At the DFT (r2SCAN) level, a (101) slab of defect chalcopyrite ZnAl2Te4 shows a surface energy of 0.5 J/m^2.
According to G0W0 from r2SCAN, InSbSe (Pm) has a one-shot GW band gap of 1.53 eV.
At the hybrid DFT (HSE06) level, cubic perovskite PbZrO3 shows a volume of 14 Å3/atom. When PbZrO3 (Pbam) is measured, the volume is 14.25 Å³/atom (300 K, diffraction).
At the r2SCAN+rVV10 level, a (10-12) slab of LiSnN (P63mc) (remark: may be polar) shows a surface energy of 0.8 J/m^2.
At the DFT (r2SCAN) level, α-Gd2Mo3O12 shows a theoretical band gap of 3.6 eV.
According to DFT (r2SCAN), SrZnSbF (P4/nmm) has a mass per unit volume of 5.58 g/cm^3, an energy relative to competing phases of -9 meV per atom and a cohesive energy (E_coh) of 3.65 eV/atom.
At the DFT (r2SCAN) level, Lu4Hf3O12 (P-1) shows a mass per unit volume of 9.88 g/cm^3, an energy relative to competing phases of -20 meV per atom and a cohesive energy (E_coh) of 7.56 eV/atom.
According to r2SCANh, Zn8Ti7RuN16 (P1) has a total magnetic moment per atom of 0.0 μB/atom.
According to DFT (r2SCAN), TbPdSb2 (P4/nmm) (remark: 4f levels left out) has a theoretical band gap of 0.0 eV.
At the DFT (r2SCAN) level, Ga2Si2O7 (C2/c) (element: Si) shows a mean screening shift of the Si 2p3/2 core level of 2.31 eV.
According to rev-vdW-DF2, ZrNbSe4 (P2/m) has a total magnetic moment per atom of 0.0 μB/atom.
According to r2SCAN+rVV10, CaPb2Br6 (R-3m) has a mass per unit volume of 5.05 g/cm^3, an energy relative to competing phases of 31 meV per atom and a cohesive energy (E_coh) of 3.36 eV/atom.
At the DFT (r2SCAN) level, Sc6PdTe2 (P-62m) shows an E_f of -0.8 eV/atom.
According to HSE06 with spin-orbit coupling where it matters, at 300 K, BeGeAs2 (I-42d) has a HSE06 hole DOS mass of 0.40 m_0.
According to DD-RSH-CAM with spin-orbit coupling, BiMgO3 (R3) has a theoretical difference between the lowest direct and fundamental band gaps (E_dir − Eg) in DD-RSH-CAM of 0.72 eV.
According to r2SCAN+rVV10, Ag2MgGeS4 (Pc) has a bulk modulus B of 62 GPa.
According to DFT (r2SCAN), Zr3TiO (Pm-3m) has a mass per unit volume of 6.25 g/cm^3, an energy relative to competing phases of 77 meV per atom, a cohesive energy (E_coh) of 6.08 eV/atom and a DOS(EF) of 0.80 per eV per atom.
At the r2SCAN+rVV10 level, HfTi4N4 (C2/m) shows an E_f of -1.8 eV/atom.
According to r2SCAN+rVV10, a neutral vacant Sn site in Rb2CdSnTe4 (I-42m) has a change in total cell magnetization due to one vacancy of 0.00 μ_B.
At the the study of adsorption in BEEF-vdW (on RPBE's structures) level, a (101) slab of Pt6GaGe (I-42m) shows a σ_BEEF-vdW(ΔE_ads(O)) of 0.23 eV, a BEEF-vdW ensemble standard deviation of the CO adsorption energy of 0.15 eV and a standard deviation of E_ads(O) − E_ads(CO) over the BEEF-vdW ensemble of 0.27 eV.
At the DFT (r2SCAN) level, Ba2IrO4 (I4/mmm) (remark: the magnetic order is undecided) shows a total magnetic moment per atom of 0.1 μB/atom.
According to r2SCAN+rVV10, SrBe(PO4)F (Cc) has a mass per unit volume of 3.87 g/cm^3, an energy relative to competing phases of 21 meV per atom and a cohesive energy (E_coh) of 5.88 eV/atom.
At the DFT (r2SCAN) level, SrCaZn (P4/nmm) shows a mass per unit volume of 3.17 g/cm^3, an energy relative to competing phases of 27 meV per atom, a cohesive energy (E_coh) of 1.92 eV/atom and a DOS(EF) of 0.85 per eV per atom.
According to r2SCAN+rVV10, Ba16HfSn7S32 (P1) has an E_f of -1.8 eV/atom.